First-principles data

At the GGA-PBEsol level, chalcopyrite LiGaTe2 (space group I-42d) shows a formation enthalpy of -0.57 eV per atom. According to GGA-PBE, gamma-CuBr (space group F-43m) has a formation enthalpy of -0.24 eV per atom. As measured, it has a formation enthalpy of -24.85 kcal/mol. According to r2SCAN0, tetraindium triselenide (In4Se3) (space group Pnnm) has a formation enthalpy of -0.63 eV per atom. According to r2SCAN+rVV10, LaIr3 (space group R-3m) has a formation enthalpy of -0.56 eV per atom. At the r2SCAN+U level, nickel chromite (NiCr2O4) (space group Fd-3m) shows a formation enthalpy of -2.03 eV per atom. As measured, it has a formation enthalpy of -1375.7 kJ/mol, or -2.0369 eV/atom (cubic, 298 K). According to HSE06+D3, KPb2Cl5 (space group P21/c) (remark: it relaxed far from the starting structure) has a formation enthalpy of -1.58 eV per atom. According to GGA-PBEsol, rock-salt CsF (space group Fm-3m) has a formation enthalpy of -2.66 eV per atom. In the lab, it shows a formation enthalpy of -554.8 kJ/mol, or -2.875 eV/atom (298 K, thermochemical table). According to r²SCAN, NaAlGe (space group P4/nmm) has a formation enthalpy of -0.26 eV per atom. At the r²SCAN level, gamma′-Ni3Al (space group Pm-3m) shows a formation enthalpy of -0.42 eV per atom. In experiments on it, the formation enthalpy is -37.6 kcal/mol, or -0.408 eV/atom (Cu3Au type). According to MS2, jeppeite (K2Ti6O13) (space group C2/m) has a formation enthalpy of -3.06 eV per atom. At the GGA-PBE level, orthorhombic perovskite lanthanum indate shows a formation enthalpy of -2.48 eV per atom. At the GGA-PBE level, antifluorite rubidium oxide shows a formation enthalpy of -0.89 eV per atom. When it is measured, the formation enthalpy is -78.9 kcal/mol, or -1.14 eV/atom (marked doubtful in source). At the MS2 level, FeB-type zirconium monosilicide shows a formation enthalpy of -0.90 eV per atom. In the lab, it shows a formation enthalpy of -35.3 kcal/mol (B27, 298 K). According to B3LYP, ScCu2 (space group I4/mmm) has a formation enthalpy of -0.32 eV per atom. At the optB88-vdW level, NaCl-type ytterbium arsenide shows a formation enthalpy of -1.22 eV per atom. In experiments on it, the formation enthalpy is -61.8 kcal/mol (NaCl structure). At the GGA-PBEsol level, Bi12SiO20 (space group I23) shows a formation enthalpy of -1.41 eV per atom. At the revPBE+D3 level, alpha-TiPt shows a formation enthalpy of -0.96 eV per atom. According to PBE+U, double perovskite tricalcium tungstate has a formation enthalpy of -2.98 eV per atom. When it is measured, the formation enthalpy is -2930 kJ/mol, or -3.04 eV/atom (298 K, thermochemical tables). According to optB86b-vdW, gadolinium dicarbide (GdC2) (space group I4/mmm) has a formation enthalpy of -0.29 eV per atom. Measurements on GdC2 (I4/mmm) find a formation enthalpy of -25 kcal/mol (298 K). According to r2SCAN+rVV10, corrected for spin-orbit coupling, lead(II) oxide (PbO) (space group P4/nmm) has a formation enthalpy of -1.16 eV per atom. As measured, PbO (P4/nmm) has a formation enthalpy of -218.99 kJ/mol (α, red, tetragonal, 298.15 K). According to optB88-vdW, MoPt2-type VPt2 has a formation enthalpy of -0.56 eV per atom. In experiments on it, the formation enthalpy is -111.6 kJ/mol (direct synthesis calorimetry at 1473 K). According to r2SCAN+D3, antifluorite K2Se (space group Fm-3m) has a formation enthalpy of -1.32 eV per atom. In the lab, it shows a formation enthalpy of -394 kJ/mol, or -1.36 eV/atom (298 K, thermochemical tables). At the vdW-DF2 level, silver orthoperiodate (Ag5IO6) (space group R-3c) shows a formation enthalpy of -0.32 eV per atom. At the GGA-PBEsol level, Gd(NO3)(OH)2 (space group P21) shows a formation enthalpy of -1.61 eV per atom.